Calculations on hexagonal C3GaNb4 in P63/mmc with PBEsol yield a volume of 12.6 Å³/atom.
With MACE-MPA-0 (machine-learned potential), we obtain for orthorhombic Ag3Rh5 in Pmm2 a formation energy of 0.27 eV/atom.
Calculations on monoclinic Ag2S3Si in P21/c with rMS-RPBEl yield a theoretical band gap of 1.71 eV.
Calculations on tetragonal BaFLaTe2 in P4/nmm with PBEsol yield a volume of 32.0 Å³/atom.
Calculations on rhombohedral F6RuY in R-3m with r²SCAN yield a theoretical band gap of 0.00 eV.
With r²SCAN, we obtain for L12 CoPt3 (+1.5% uniaxial strain along [110]) a density of states within about 0.2 eV of the Fermi level of 0.778 states/eV per atom, a mean Fermi velocity of 4.183 10⁵ m/s, a spin polarisation near the Fermi level of -11.94 %, a largest spin moment on one atom of 2.283 μB, an energy relative to the unstrained cell of -64.60 meV/atom and a uniaxial stress, positive in tension of 3.762 GPa. Measurements on unstrained CoPt3 (Cu3Au type, Pm-3m) find an ordered moment of 1.64 μB (for Co, atomically ordered).
Calculations on beta-SSn in Cmcm (-0.8% uniaxial strain along [010]) with r²SCAN+rVV10 yield a volume of 23.7 Å³/atom. As measured, unstrained SSn (Pnma) has a volume of 24.31 Å³/atom (diffraction).
With r²SCAN, we obtain for tetragonal Cu2HfS4Zn in I-4 (remark: doubtful) a hole mass (harmonic mean over directions) of 1.626 m_e.